DFT results

Ba$_{2}$VO$_{3}$F$_{3}$ (space group Cm) by r²SCAN => density 5.31 g/cc, energy relative to competing phases 30 meV per atom, cohesive energy 5.70 eV/atom
spinel LiTi2O4 (space group Fd-3m) by r²SCAN (remark: the magnetic order is undecided) => magnetic moment 0.1 Bohr magnetons per atom
NiMo$_{2}$O$_{6}$ (space group Pbcn) by r2SCAN+U (remark: the magnetic order is undecided) => maximum atomic magnetic moment μ$_{max}$ 1.69 μ_B, magnitude of the spin polarization at the Fermi level 100 %, energy by which FM order is favored over the best competing order -9 meV per magnetic atom
Mn$_{3}$Se$_{2}$S$_{4}$ (space group P3m1) by r2SCAN+rVV10 => cell volume per atom 19 Å³/atom
cobalt(II) oxide (CoO) (space group P4$_{2}$/mnm) by r2SCAN+U => density 4.97 g/cc, energy relative to competing phases 38 meV per atom [lab value: CoO (Fm-3m): density 6.44 g/cm³ (single crystal, 298 K)]
WTeSe (space group Pm) by r2SCAN+rVV10 => calculated energy gap 1.1 eV
SrCuSeF (space group P4/nmm) by r2SCAN+rVV10 => cell volume per atom 18 Å³/atom [lab value: volume 18.25 Å³/atom (diffraction)]
Li$_{5}$Fe$_{3}$O$_{8}$ (space group F222) by r2SCAN+U => density of states at the Fermi level 0.079 per eV per atom
Rb2HfO3 (space group C2/m) by r²SCAN => density 6.55 g/cc, energy relative to competing phases 105 meV per atom, cohesive energy 5.32 eV/atom
U$_{2}$AsN$_{2}$ (space group P-3m1) by r²SCAN => density 11.07 g/cc, energy relative to competing phases -73 meV per atom, cohesive energy 6.25 eV/atom, density of states at the Fermi level 0.42 per eV per atom
LiEuAlF$_{6}$ (space group F-43m) by r²SCAN => maximum atomic magnetic moment μ$_{max}$ 6.86 μ_B, J$_{s}$ 0.75 T, energy by which FM order is favored over the best competing order 1 meV per magnetic atom
PbMo$_{6}$Se$_{6}$S$_{2}$ (space group P1) by r²SCAN => magnetic moment 0.0 Bohr magnetons per atom
tungsten (W) (space group Im-3m) by r²SCAN => density 19.11 g/cc, energy relative to competing phases -3 meV per atom, density of states at the Fermi level 0.37 per eV per atom [lab value: density 19.3 g/cm³ (cubic)]
Li$_{3}$BaCuSe$_{3}$ (space group Pmm2) by r2SCAN+rVV10 => magnetic moment 0.0 Bohr magnetons per atom
Cs2NiAs2 (space group Pnma) by r²SCAN => cell volume per atom 34 Å³/atom
ZrTiBi (space group I4/mmm) by r²SCAN => cell volume per atom 22 Å³/atom
GeC$_{4}$F$_{3}$ (space group P1) by HSE06 => calculated energy gap 0.0 eV
Li$_{2}$Mn$_{5}$O$_{11}$ (space group C2/m) by r2SCAN+U => cell volume per atom 10 Å³/atom
Sc$_{3}$BeB$_{4}$C (space group P-6) by r2SCAN+rVV10 => ΔE$_{f}$ -0.7 eV/atom
CaRu$_{2}$Be$_{2}$ (space group I4/mmm) by r²SCAN => cell volume per atom 15 Å³/atom
Ta$_{4}$VSi$_{3}$ (space group I4/mcm), no spin by PBE => ΔE$_{f}$ -0.6 eV/atom
Ta$_{2}$ICl (space group P-6) by r2SCAN+rVV10 => ΔE$_{f}$ -0.3 eV/atom
HgBF4 (space group P-6m2) by r²SCAN => cell volume per atom 17 Å³/atom
KAuBi (space group P63/mmc) by r²SCAN => ΔE$_{f}$ -0.3 eV/atom